- α-SnSe in Pnma: PET-OMat (a learned potential that was trained on PBE), at its own relaxed structure and not DFT's cell volume per atom 28.3 Å^3/atom; vs experiment: SnSe (Fm-3m): volume 27.27 Å³/atom (diffraction)
- monoclinic InNbO4 in P2/c, No. 13: PBE+D3 cell volume per atom 12.2 Å^3/atom; vs experiment: volume 11.96 Å³/atom (diffraction)
- monoclinic WAl4 in Cm, No. 8: vdW-DF2 cell volume per atom 16.9 Å^3/atom
- rhombohedral CuCrO2 in R-3m, No. 166: rVV10 cell volume per atom 11.2 Å^3/atom; vs experiment: volume 10.91 Å³/atom (diffraction)
- Hf2SnC MAX phase: DFT-HSE06 cell volume per atom 17.3 Å^3/atom
- Fe2MnSi in Fm-3m: optB86b-vdW cell volume per atom 10.7 Å^3/atom; vs experiment: volume 10.92 Å³/atom (diffraction)
- 3R-ZrCl2 in R3m: BLYP (remark: it relaxed far from the starting structure) cell volume per atom 38.5 Å^3/atom; vs experiment: volume 21.33 Å³/atom (diffraction)
- CsCl-type HfRu: PET-OMATPES (a learned potential that was trained on r2SCAN), at its own relaxed structure and not DFT's cell volume per atom 16.8 Å^3/atom; vs experiment: volume 16.90 Å³/atom (diffraction)
- alpha-GaF3: DFT-r2SCAN cell volume per atom 11.6 Å^3/atom; vs experiment: volume 11.77 Å³/atom (293 K, diffraction)
- antiperovskite Fe4N: LAK cell volume per atom 11.5 Å^3/atom; vs experiment: Fe4N (P-43m): volume 10.89 Å³/atom (diffraction)
- otavite (CdCO3) in R-3c, No. 167: r2SCAN+D3 cell volume per atom 11.4 Å^3/atom; vs experiment: volume 11.39 Å³/atom (diffraction)
- Heusler Ni2VGa: optB88-vdW cell volume per atom 12.2 Å^3/atom; vs experiment: volume 12.23 Å³/atom (diffraction)
- scheelite-type NaIO4 in I41/a, No. 88: RPBE cell volume per atom 16.9 Å^3/atom; vs experiment: volume 14.18 Å³/atom (diffraction)
- cubic Li2ZnGe in F-43m, No. 216: vdW-DF3-opt2 cell volume per atom 14.3 Å^3/atom; vs experiment: volume 14.28 Å³/atom (diffraction)
- cubic Ba4Cu3Ge20 in Pm-3n, No. 223: optB88-vdW cell volume per atom 23.2 Å^3/atom; vs experiment: volume 22.53 Å³/atom (diffraction)
- fluorite-type LaH2 in Fm-3m: RPBE cell volume per atom 15.5 Å^3/atom; vs experiment: volume 15.00 Å³/atom (diffraction)
- cubic NaI in Fm-3m, No. 225: DFT-PBEsol cell volume per atom 32.8 Å^3/atom; vs experiment: volume 33.90 Å³/atom (diffraction)
- goslarite (ZnSO4·7H2O): PBE0 cell volume per atom 9.1 Å^3/atom
- monoclinic B2S3 in P21/c: optB88-vdW cell volume per atom 19.8 Å^3/atom; vs experiment: volume 20.04 Å³/atom (diffraction)
- tetragonal CeC2: revTPSS cell volume per atom 14.7 Å^3/atom; vs experiment: volume 16.21 Å³/atom (diffraction)
- marshite (CuI): DFT-HSE06 cell volume per atom 28.3 Å^3/atom; vs experiment: volume 27.74 Å³/atom (diffraction)
- orthorhombic KIn(TeO3)2 in Pnma, No. 62: PBE+D3 cell volume per atom 16.2 Å^3/atom; vs experiment: volume 16.01 Å³/atom (298 K, diffraction)
- cubic RhSb3 in Im-3, No. 204: PBEsol, at 300 K with vibrations, on the crystal relaxed again in that cell volume per atom 24.9 Å^3/atom; vs experiment: volume 24.59 Å³/atom (diffraction)
- Gd2O3 in Ia-3: BEEF-vdW cell volume per atom 16.3 Å^3/atom; vs experiment: volume 15.80 Å³/atom (293 K, diffraction)
- AlB2-type MgB2 in P6/mmm: PBE0 cell volume per atom 9.5 Å^3/atom; vs experiment: volume 9.68 Å³/atom (diffraction)
- orthorhombic InI in Cmcm, No. 63: revTPSS cell volume per atom 35.7 Å^3/atom; vs experiment: volume 37.20 Å³/atom (diffraction)
- CsCl-type YMg: vdW-DF-cx cell volume per atom 26.8 Å^3/atom; vs experiment: volume 27.37 Å³/atom (diffraction)
- zinc-blende BeSe in F-43m, No. 216: PBE0 cell volume per atom 17.1 Å^3/atom
- V2AlC MAX phase in P63/mmc, No. 194: rVV10 cell volume per atom 12.1 Å^3/atom
- tetragonal Rh2FeSn in I4/mmm, No. 139: vdW-DF2 cell volume per atom 16.6 Å^3/atom
- rock-salt AgCl in Fm-3m: DFT-r2SCAN cell volume per atom 21.3 Å^3/atom; vs experiment: volume 21.33 Å³/atom (diffraction)
- smithsonite (ZnCO3) in R-3c, No. 167: LAK cell volume per atom 9.5 Å^3/atom; vs experiment: volume 9.39 Å³/atom (diffraction)